First-principles data

Compound; Symmetry; Case; Theory; Average volume per atom [A^3/atom]; experiment
AlB5N6; Amm2, no. 38; -; MACE-MPA-0+D3(BJ) (machine-learned potential); 9; -
niobia (Nb2O5); I4/mmm, no. 139; -; LDA; 18; Nb2O5 (C2/c): volume 11.91 Å³/atom (diffraction)
Cd5S3Te2; R3m, no. 160; -; PBE; 30; -
rock-salt CdTe; Fm-3m; +0.5% biaxial strain in the (001) plane; PBE; 29; unstrained CdTe (F-43m): volume 34.01 Å³/atom (diffraction)
GaAl2B2As5; Imm2, no. 44; -; LDA; 18; -
monoclinic cobalt diantimonide; P21/c, no. 14; -; MACE-MPA-0 (machine-learned potential); 21; -
Bi4PO4Cl; C2/m, no. 12; (001)-plane biaxial strain: -3%; PBE; 19; -
Tb2Zn2MnO7; P-421m; -; PBE+U; 13; -
Ge4SSe3; P4/mmm, no. 123; -; PET-OMat-S (machine-learned potential); 22; -
BST 50/50 (BaSrTi2O6); Fm-3m, no. 225; (001)-plane biaxial strain: +1.5%; r2SCAN; 13; -
RuRh; P2/m, no. 10; -; AM05; 13; -
Co2NiSi6; I4/mmm, no. 139; -1% strain applied along the [100] axis; LDA; 12; -
Sr2CaTi3O9; P4/mmm, no. 123; -; PBEsol; 12; -
Zr4CAs4; I4/mmm, no. 139; -; PET-MAD-S 1.6+D3(BJ) (machine-learned potential); 26; -
4H-carborundum; P63mc, no. 186; input structure: variant 1 in space group P63mc; PBE+D3(BJ); 10; SiC (R3m): volume 10.35 Å³/atom (diffraction)
Nb3Mo3Al2; R32, no. 155; (0001)-plane biaxial strain: +1%; PBEsol; 16; -